crystal & space group & measured & theory & result \\
\hline
MgFeAlO4 & P4122, tetragonal & - & r2SCAN+U shifted to the HSE06 gap & refractive index at long wavelengths 1.89; electronic permittivity 3.57; refractive index at 589 nm 1.94; birefringence at long wavelengths 0.013; birefringence at 589 nm 0.015; Abbe number 25 \\
CuAu-ordered GaAlN2 & - & Al0.5Ga0.5N (alloy, P63mc): electronic permittivity = 4.4 (film, in the basal plane, infrared ellipsometry) & r2SCAN shifted to the HSE06 gap & refractive index at long wavelengths 2.12; electronic permittivity 4.47; refractive index at 589 nm 2.16; birefringence at long wavelengths 0.006; birefringence at 589 nm 0.005; Abbe number 33 \\
Sr5CaSb4 & C2/m, monoclinic & - & r2SCAN+rVV10 shifted to the HSE06 gap & refractive index at long wavelengths 2.99; electronic permittivity 8.95; refractive index at 589 nm 3.57; birefringence at long wavelengths 0.245; birefringence at 589 nm 0.404; onset of direct absorption at 1 per μm 0.77 eV \\
Li3Pm2DyTe6 & C2/m, monoclinic & - & r2SCAN+rVV10 shifted to the HSE06 gap & refractive index at long wavelengths 2.79; electronic permittivity 7.79; refractive index at 589 nm 3.23; birefringence at long wavelengths 0.127; birefringence at 589 nm 0.252; onset of direct absorption at 1 per μm 2.67 eV \\
ICl & P21/c, monoclinic & - & r2SCAN+rVV10 shifted to the HSE06 gap & refractive index at long wavelengths 2.40; electronic permittivity 5.75; refractive index at 589 nm 2.66; birefringence at long wavelengths 1.082; birefringence at 589 nm 1.423; onset of direct absorption at 1 per μm 2.53 eV \\
Ta2O5 & C2, monoclinic & Ta2O5 (phase not stated): refractive index = 2.28 (at 400 nm), electronic permittivity = 4.84 (refractive index squared) & r2SCAN shifted to the HSE06 gap & refractive index at long wavelengths 2.28; electronic permittivity 5.19; refractive index at 589 nm 2.34; birefringence at long wavelengths 0.266; birefringence at 589 nm 0.288; Abbe number 28 \\
K2SbF6 & P42/mnm, tetragonal & - & r2SCAN shifted to the HSE06 gap & refractive index at long wavelengths 1.49; electronic permittivity 2.22; refractive index at 589 nm 1.39; birefringence at long wavelengths 0.015; birefringence at 589 nm 0.047; onset of direct absorption at 1 per μm 1.65 eV \\
BiGaO3 & P4mm, tetragonal & - & r2SCAN shifted to the HSE06 gap & refractive index at long wavelengths 2.26; electronic permittivity 5.11; refractive index at 589 nm 2.34; birefringence at long wavelengths 0.148; birefringence at 589 nm 0.177; Abbe number 21 \\
In2NbBr4Cl2 & C2/m, monoclinic & - & r2SCAN+rVV10 shifted to the HSE06 gap & refractive index at long wavelengths 2.27; electronic permittivity 5.16; refractive index at 589 nm 2.40; birefringence at long wavelengths 0.053; birefringence at 589 nm 0.114; onset of direct absorption at 1 per μm 1.56 eV \\
Li2TiN2 & P-3m1, trigonal & - & r2SCAN shifted to the HSE06 gap & refractive index at long wavelengths 2.82; electronic permittivity 7.93; refractive index at 589 nm 3.16; birefringence at long wavelengths 0.431; birefringence at 589 nm 0.650; onset of direct absorption at 1 per μm 2.60 eV \\
Suzuki-type Li6CoCl8 & - & - & r2SCAN+U shifted to the HSE06 gap & refractive index at long wavelengths 1.72; electronic permittivity 2.96; refractive index at 589 nm 1.74; Abbe number 49; onset of direct absorption at 1 per μm 5.06 eV; calculated onset above band gap 0.65 eV \\
NaRa2AmO6 & Fm-3m & - & r2SCAN shifted to the HSE06 gap + spin-orbit coupling & refractive index at long wavelengths 2.00; electronic permittivity 4.01; refractive index at 589 nm 2.05; Abbe number 29; onset of direct absorption at 1 per μm 3.77 eV; calculated onset above band gap 0.01 eV \\
CdGaCrO4 & Imma, orthorhombic & - & r2SCAN+U shifted to the HSE06 gap & refractive index at long wavelengths 2.02; electronic permittivity 4.07; refractive index at 589 nm 2.07; birefringence at long wavelengths 0.042; birefringence at 589 nm 0.047; Abbe number 29 \\
SrAg2TiS4 & I222, orthorhombic & - & r2SCAN shifted to the HSE06 gap & refractive index at long wavelengths 2.72; electronic permittivity 7.41; refractive index at 589 nm 2.94; birefringence at long wavelengths 0.026; birefringence at 589 nm 0.550; onset of direct absorption at 1 per μm 1.03 eV \\
K2Mg2SbAs & P4mm, tetragonal & - & r2SCAN+rVV10 shifted to the HSE06 gap & refractive index at long wavelengths 2.62; electronic permittivity 6.86; refractive index at 589 nm 3.01; birefringence at long wavelengths 0.053; birefringence at 589 nm 0.048; onset of direct absorption at 1 per μm 1.88 eV \\
InTi2Br8 & C2/m, monoclinic & - & r2SCAN+U+rVV10 shifted to the HSE06 gap & refractive index at long wavelengths 2.30; electronic permittivity 5.31; refractive index at 589 nm 1.85; birefringence at long wavelengths 0.762; birefringence at 589 nm 1.272; onset of direct absorption at 1 per μm 1.07 eV \\
CsLi2(SH)3 & P21/m, monoclinic & - & r2SCAN shifted to the HSE06 gap & refractive index at long wavelengths 1.78; electronic permittivity 3.16; refractive index at 589 nm 1.82; birefringence at long wavelengths 0.060; birefringence at 589 nm 0.066; Abbe number 29 \\
C12H17NO2S4 & P-1 & - & r2SCAN+rVV10 shifted to the HSE06 gap & refractive index at long wavelengths 1.80; electronic permittivity 3.25; refractive index at 589 nm 1.84; birefringence at long wavelengths 0.155; birefringence at 589 nm 0.176; Abbe number 30 \\
PaTl3Po4 & Cmmm, orthorhombic & - & r2SCAN+rVV10 shifted to the HSE06 gap & refractive index at long wavelengths 3.55; electronic permittivity 12.6; refractive index at 589 nm 3.68; birefringence at long wavelengths 0.170; birefringence at 589 nm 0.190; onset of direct absorption at 1 per μm 1.02 eV \\
Tl3Y3SnS8 & R-3m, rhombohedral & - & r2SCAN+rVV10 shifted to the HSE06 gap & refractive index at long wavelengths 2.51; electronic permittivity 6.31; refractive index at 589 nm 2.68; birefringence at long wavelengths 0.028; birefringence at 589 nm 0.035; onset of direct absorption at 1 per μm 1.71 eV \\
TlIn4Cl5 & I4/m & - & r2SCAN+rVV10 shifted to the HSE06 gap & refractive index at long wavelengths 2.28; electronic permittivity 5.22; refractive index at 589 nm 2.62; birefringence at long wavelengths 0.005; birefringence at 589 nm 0.020; onset of direct absorption at 1 per μm 1.98 eV \\
Li2CdZrF8 & I-4, tetragonal & - & r2SCAN shifted to the HSE06 gap & refractive index at long wavelengths 1.53; electronic permittivity 2.33; refractive index at 589 nm 1.53; birefringence at long wavelengths 0.012; birefringence at 589 nm 0.013; Abbe number 85 \\
BaY2F8 & P4/mmm, tetragonal & BaY2F8 (monoclinic, C2/m): refractive index = 1.51 (at 1000 nm, average over directions) & r2SCAN shifted to the HSE06 gap & refractive index at long wavelengths 1.47; electronic permittivity 2.17; refractive index at 589 nm 1.48; birefringence at long wavelengths 0.007; birefringence at 589 nm 0.007; Abbe number 94 \\
CaV2O2F8 & C2/m, monoclinic & - & r2SCAN+rVV10 shifted to the HSE06 gap & refractive index at long wavelengths 1.67; electronic permittivity 2.77; refractive index at 589 nm 1.69; birefringence at long wavelengths 0.202; birefringence at 589 nm 0.215; Abbe number 36 \\